DFT results

DFT (r2SCAN) gives CaLaAuSi3 [Amm2, #38] (-0.75% (001) biaxial strain) an a-axis lattice constant of 4.214 angstrom, a unit cell dimension b of 8.702 angstrom, a c-axis length of 14.27 angstrom, a volumetric mass density of 5.843 g/cm³, an average nearest-neighbor distance ⟨dNN⟩ of 2.639 angstrom and a shortest bond length from La to its first coordination sphere of 3.145 angstrom.
DFT-PBE gives MoGeSi [Cmcm, #63] an a-axis lattice constant of 4.640 angstrom, a unit cell dimension b of 8.074 angstrom, a c-axis length of 4.634 angstrom, a volumetric mass density of 7.524 g/cm³, an average nearest-neighbor distance ⟨dNN⟩ of 2.643 angstrom and a shortest bond length from Ge to its first coordination sphere of 2.640 angstrom.
DFT-PBEsol gives ordered InP0.25As0.75 [Pmm2, #25] (-1.2% (001) biaxial strain) an a-axis lattice constant of 4.219 angstrom, a unit cell dimension b of 8.451 angstrom, a c-axis length of 6.108 angstrom, a volumetric mass density of 5.451 g/cm³, an average nearest-neighbor distance ⟨dNN⟩ of 2.586 angstrom and a shortest bond length from As to its first coordination sphere of 2.618 angstrom.
DFT-PBEsol predicts that BaNi2As2 [C2/m] (+2.4% biaxial strain in the (001) plane) has an a-axis lattice constant of 12.39 angstrom, a unit cell dimension b of 4.211 angstrom, a c-axis length of 4.098 angstrom, a volumetric mass density of 6.714 g/cm³, an average nearest-neighbor distance ⟨dNN⟩ of 2.538 angstrom and a maximum first-shell Ba–neighbour separation r_max of 4.211 angstrom.
DFT-PBE gives Cu3Sn [Pmmn, #59] (at 9 GPa) an a-axis lattice constant of 4.275 angstrom, a unit cell dimension b of 5.373 angstrom, a c-axis length of 4.750 angstrom, a volumetric mass density of 9.416 g/cm³, an average nearest-neighbor distance ⟨dNN⟩ of 2.597 angstrom and a shortest bond length from Sn to its first coordination sphere of 2.681 angstrom. When Cu3Sn (Pmmn) is measured, a = 4.32, b = 5.49, c = 4.74 Å (diffraction, on the paper's own axes). When Cu3Sn (orthorhombic Cu3Ti type, Pmmn) at ambient pressure is measured, the density is 8.9 g/cm³.
DFT (r2SCAN) predicts that LiPt7 [Fm-3m, #225] has an a-axis lattice constant of 7.800 angstrom, a volumetric mass density of 19.21 g/cm³, an average nearest-neighbor distance ⟨dNN⟩ of 2.758 angstrom, a shortest bond length from Li to its first coordination sphere of 2.758 angstrom and a maximum first-shell Li–neighbour separation r_max of 2.758 angstrom. In the lab, it shows a = 7.725 Å (diffraction).
DFT-PBEsol gives Ru2CoNiSi8 [Cm, #8] (uniaxially strained by -1% along [010]) an a-axis lattice constant of 12.47 angstrom, a unit cell dimension b of 3.726 angstrom, a c-axis length of 7.018 angstrom, a volumetric mass density of 5.564 g/cm³, an average nearest-neighbor distance ⟨dNN⟩ of 2.311 angstrom and a shortest bond length from Si to its first coordination sphere of 2.256 angstrom.
DFT-PBE gives AuCuCd2Pb2 [F222, #22] (uniaxially strained by +1.5% along [001]) an a-axis lattice constant of 5.351 angstrom, a unit cell dimension b of 10.06 angstrom, a c-axis length of 10.37 angstrom, a volumetric mass density of 10.70 g/cm³, an average nearest-neighbor distance ⟨dNN⟩ of 2.906 angstrom and a shortest bond length from Pb to its first coordination sphere of 3.066 angstrom.
DFT-PBEsol gives TiO2 [P6222] an a-axis lattice constant of 5.713 angstrom, a c-axis length of 6.275 angstrom, a volumetric mass density of 2.243 g/cm³, an average nearest-neighbor distance ⟨dNN⟩ of 1.808 angstrom, a shortest bond length from O to its first coordination sphere of 1.808 angstrom and a maximum first-shell O–neighbour separation r_max of 1.808 angstrom. Measurements on TiO2 (rutile, P42/mnm) find a density of 4.17 g/cm³ (given as specific gravity).
DFT-PBEsol predicts that InH2F [P4/mmm, #123] has an a-axis lattice constant of 3.766 angstrom, a c-axis length of 4.302 angstrom, a volumetric mass density of 3.697 g/cm³, an average nearest-neighbor distance ⟨dNN⟩ of 1.950 angstrom, a shortest bond length from In to its first coordination sphere of 1.883 angstrom and a maximum first-shell In–neighbour separation r_max of 1.883 angstrom.
DFT-PBEsol gives PbSbS2Br [C2/m] (+1% uniaxial strain along [100]) an a-axis lattice constant of 13.84 angstrom, a unit cell dimension b of 3.968 angstrom, a c-axis length of 10.09 angstrom, a volumetric mass density of 5.674 g/cm³, an average nearest-neighbor distance ⟨dNN⟩ of 2.717 angstrom and a shortest bond length from Pb to its first coordination sphere of 2.903 angstrom.
DFT-PBEsol predicts that CrFeB4 [P-6m2] (+2% uniaxial strain along [1-100]) has an a-axis lattice constant of 2.810 angstrom, a c-axis length of 6.919 angstrom, a volumetric mass density of 5.386 g/cm³, an average nearest-neighbor distance ⟨dNN⟩ of 1.868 angstrom, a shortest bond length from Cr to its first coordination sphere of 2.119 angstrom and a maximum first-shell Cr–neighbour separation r_max of 2.139 angstrom.